When perovskite GdScO₃ ((001) in-plane biaxial strain of -0.5%) is calculated with SevenNet-0 (machine-learned potential), the volume is 12.7 Å³/atom. Experimentally, unstrained GdScO3 (Pnma) has a volume of 12.47 Å³/atom (diffraction). We ran GGA-PBEsol on rock-salt PbSe [Fm-3m] (-2% biaxial strain in the (001) plane) (remark: doubtful: the gap is so narrow that the bands may be crossed or inverted) and found that its calculated smallest direct gap is 0.143 eV. Experimentally, unstrained PbSe (rocksalt, Fm-3m) has a smallest direct gap of 0.29 eV (300 K). We ran LDA on niccolite (NiAs) (under 5 GPa pressure) and found that its density of states within about 0.2 eV of the Fermi level is 0.526 states/eV per atom and its mean Fermi velocity is 5.942 10⁵ m/s. When orthorhombic SnGe₂SiO₈ [#71] (+1.5% uniaxial deformation along [001]) is calculated with rigid-ion Morse (force field), the energy relative to the unstrained cell is 2.456 meV/atom and the uniaxial stress, positive in tension is 5.251 GPa. We ran rigid-ion Morse (force field) on tetragonal barium zirconium titanium oxide (Ba₂ZrTiO₆) [#123] (-1% uniaxial deformation along [001]) and found that its volume is 13.8 Å³/atom. When Pt6Ge2Si [P-6] is calculated with r²SCAN+SOC (remark: doubtful: it includes the strain energy of another functional's geometry), the energy of formation is -0.40 eV/atom. We ran LDA on rhombohedral lead tungsten oxide (Pb₃W₂O₉) [#167] and found that its volume is 13.3 Å³/atom. When tetragonal ordered Hf₀.₂₅Zr₀.₇₅O₂ [#111] is calculated with GGA-PBE, the energy relative to the Amm2 order is 0.078 meV/atom. When Ga6P4SbAs [Pm] is calculated with LAK (remark: doubtful: it includes the strain energy of another functional's geometry), the energy of formation is -0.45 eV/atom. When tetragonal Ga₃B₂N₅ [#119] (shear strain of +3% between the [001] and [110] directions) is calculated with LDA (remark: doubtful), the mean electron mass is 0.38 m_e. We ran GGA-PBEsol on trigonal Al₃P₂As [#156] (biaxially strained by -3.6% in the (0001) plane, cell otherwise fixed) and found that its calculated band gap is 0.84 eV. When trigonal ordered SnS₁.₂₅Se₀.₇₅ [#156] is calculated with MACE-MPA-0+D3(BJ) (machine-learned potential), the energy of formation is -0.49 eV/atom. When hexagonal ordered Cd₀.₅Zn₀.₅S [#186] is calculated with GGA-PBEsol, the calculated band gap is 1.15 eV. When HgZn3S4 [P3m1] (+1.5% biaxial strain in the (0001) plane, other dimensions held) is calculated with GGA-PBE (remark: without LO-TO splitting), the top optical phonon is 310 cm-1. We ran GGA-PBE on monoclinic Ni-Cu-Sn compound Ni₃Cu₃Sn₂ [#6] (-2% uniaxial deformation along [001]) and found that its calculated band gap is 0.00 eV. We ran MACE-MPA-0 (machine-learned potential) on orthorhombic tantalum oxide (Ta₂O₅) [#59] and found that its volume is 14.2 Å³/atom. Experimentally, Ta2O5 (Pmmm) has a volume of 12.73 Å³/atom (diffraction). When NaAgO [Pnma] (at 8 GPa) is calculated with r²SCAN, the lattice constant a is 6.560 Å, the lattice constant b is 3.054 Å, the lattice constant c is 7.654 Å, the density is 6.361 g/cm³ and the mean distance to the nearest neighbour is 2.221 Å. We ran HSE on trigonal Cd₆SSe₄Te [#156] and found that its calculated band gap is 0.84 eV. When SnGeSi [Pmm2] is calculated with r²SCAN, the lattice constant a is 4.139 Å, the lattice constant b is 4.170 Å, the lattice constant c is 17.76 Å, the density is 4.756 g/cm³, the mean distance to the nearest neighbour is 2.512 Å and the shortest distance from Si to its first shell of neighbours is 2.425 Å. When rhombohedral aluminum phosphide (Al₄P₃) [#166] is calculated with r²SCAN+rVV10 (remark: doubtful: it includes the strain energy of another functional's geometry), the energy of formation is -0.31 eV/atom. We ran GGA-PBEsol on 15R-SiC ((0001) in-plane biaxial strain of +2.4%) and found that its static permittivity is 10.8. Experimentally, unstrained SiC (15R, R3m) has a static permittivity of 9.7 (in the basal plane). When orthorhombic ordered Ge₀.₅Si₀.₅O₂ [#20] is calculated with GGA-PBE, the mean electron mass is 0.63 m_e. We ran GGA-PBE on orthorhombic Sc-Ni-Al compound ScNi₆Al₆ [#71] and found that its largest spin moment on one atom is 0.000 μB. We ran GGA-PBEsol on orthorhombic hafnium niobium titanium oxide (HfNbTi₂O₈) [#35] (under 2.5 GPa pressure) and found that its longest distance from O to its first shell of neighbours is 2.064 Å and its change in volume is -1.087 %.